Calculations on HfSe4Zr [P21/m] (-3% uniaxial strain along [100]) with GGA-PBE yield a cell volume per atom of 23.3 Å^3/atom. With r2SCAN meta-GGA, we obtain for AlBBaF2O3 [P-62c] a cell volume per atom of 12.1 Å^3/atom. In the lab, AlBBaF2O3 (P63/m) shows a volume of 12.12 Å³/atom (diffraction). Calculations on molybdenum mononitride (MoN) [P63mc] (started as wurtzite) with GGA-PBEsol yield a cell volume per atom of 11.5 Å^3/atom. With GGA-PBE, we obtain for Al2PSb [P4/mmm] a cell volume per atom of 20.3 Å^3/atom. Calculations on MoO6W [Amm2] with MACE-MPA-0 (machine-learned potential) yield a cell volume per atom of 14.7 Å^3/atom. With MACE-MPA-0 (machine-learned potential), we obtain for F3LiNi [Pm-3m] a cell volume per atom of 12.5 Å^3/atom. Calculations on HfS2Se2Zr [Cm] (+2.25% uniaxial strain along [001]) with PET-MAD-S 1.6+D3(BJ) (machine-learned potential) yield a cell volume per atom of 24.2 Å^3/atom. Calculations on CoPdSi2 [Pmn21] with GGA-PBE yield a cell volume per atom of 13.4 Å^3/atom. With r2SCAN meta-GGA, we obtain for wurtzite boron nitride a cell volume per atom of 5.9 Å^3/atom. Measurements on BN (F-43m) find a volume of 5.91 Å³/atom (diffraction). Calculations on Al2As2InP [Imm2] with PET-OMat-S (machine-learned potential) yield a cell volume per atom of 24.4 Å^3/atom. With GGA-PBE, we obtain for Al3Cu3MoW [Pmm2] (+0.8% uniaxial strain along [100]) a cell volume per atom of 14.1 Å^3/atom. Calculations on Cl2ILi [R-3m] (at 1.5 GPa) with PBE+D4 yield a cell volume per atom of 27.9 Å^3/atom. With DFT-LDA, we obtain for cubic AgCl6Rb2Sb (+1.2% biaxial strain in the (111) plane) a cell volume per atom of 27.8 Å^3/atom. Calculations on Al3Pt2 [P-3m1] with PET-OMat-S (machine-learned potential) yield a cell volume per atom of 16.3 Å^3/atom. Calculations on C5Ge3 [P-43m] with GFN1-xTB (tight binding) yield a cell volume per atom of 10.4 Å^3/atom. Calculations on BiF4In [Cmmm] with GGA-PBEsol yield a cell volume per atom of 21.2 Å^3/atom. Calculations on Ba2O7Ta2 [Fd-3m] with GGA-PBE yield a cell volume per atom of 15.0 Å^3/atom. With GGA-PBEsol, we obtain for NbO6Pb2Zr [P4/mmm] a cell volume per atom of 13.7 Å^3/atom. Calculations on Ta3W2Pt5 [P4/mmm] with EAM (force field) (remark: doubtful: it relaxed to a cell whose proportions differ from the given one's by over 8%) yield a cell volume per atom of 16.6 Å^3/atom. Calculations on SrBaRu2O6 [Fm-3m] with MACE-MPA-0 (machine-learned potential) yield a cell volume per atom of 13.0 Å^3/atom. With DFT-LDA, we obtain for Ge2Al2Te5 [P-3m1] (+1.2% biaxial strain in the (0001) plane) a cell volume per atom of 26.1 Å^3/atom. Calculations on CaSO4 [Pmn21] with GGA-PBE yield a cell volume per atom of 13.8 Å^3/atom. Experimentally, CaSO4 (Cmcm) has a volume of 12.73 Å³/atom (diffraction). With PET-OMAD-S (machine-learned potential), we obtain for CaCu2SiTe4 [I-42m] a cell volume per atom of 28.7 Å^3/atom. With rigid-ion Morse (force field), we obtain for GeO4Sn [P63mc] a cell volume per atom of 24.7 Å^3/atom.